First-principles data

Crystal & Space group & Method & Remark & Result & observed \\
\hline
T′-phase Nd2CuO4 & - & PBE0 & 4f levels left out & calculated least direct gap 3.55 eV & - \\
B2 YMg & Pm-3m, no. 221 & PBE+D3 & - & volume 26.3 Å³/atom & volume 27.65 Å³/atom (diffraction) \\
SrGa2S4 & Fddd, no. 70 & HSE06+D3 & - & volume 22.5 Å³/atom & - \\
sillenite Bi12TiO20 & - & AM05 & - & calculated band gap 2.41 eV & optical gap 2.9 eV (sillenite, approximate absorption edge) \\
CuFeS2 & I-42d, no. 122 & r2SCAN+D3 & D3 may have made this false; in its own antiferromagnetic order & net magnetic moment 0.00 μB/atom & - \\
spinel CdCr2O4 & Fd-3m, no. 227 & vdW-DF2 & - & calculated band gap 1.35 eV & - \\
wurtzite BeO & P6_3mc, no. 186 & r2SCAN+rVV10 & - & isotropic shear modulus 167 GPa; isotropic Young's modulus 403 GPa; isotropic Poisson's ratio 0.205; elastic constant C11 466 GPa; elastic constant C12 128 GPa; elastic constant C13 88.9 GPa & shear modulus 161.8 GPa (polycrystal, 298 K), Young's modulus 345 GPa (ceramic, 99.5% pure), Poisson's ratio 0.26 (hexagonal, ceramic, 99.5% pure), C11 470 GPa (bromellite, 298 K), C12 127 GPa (bromellite), C13 88.48 GPa (hexagonal, single crystal, 298 K) \\
wakefieldite-(Nd) (NdVO4) & - & r²SCAN & - & highest phonon at Γ with LO-TO splitting 956 cm⁻¹ & - \\
rutile MgF2 & P42/mnm & r²SCAN & - & formation energy -3.86 eV/atom & formation enthalpy -1124 kJ/mol (quoted CODATA key value) \\
NiWO4 & P2/c & HSE06+D3 & D3 may have made this false; without LO-TO splitting & highest zone-center phonon frequency 927 cm-1 & highest zone-centre phonon 892 cm⁻¹ (monoclinic wolframite, single crystal, 300 K, polarized Raman scattering) \\
pyrochlore Y2Ti2O7 & Fd-3m & HSE06+D3 & - & calculated least direct gap 4.61 eV & - \\
zinc-blende CuCl & - & vdW-DF-cx & - & bulk modulus 59 GPa & bulk modulus 39.3 GPa (sphalerite) \\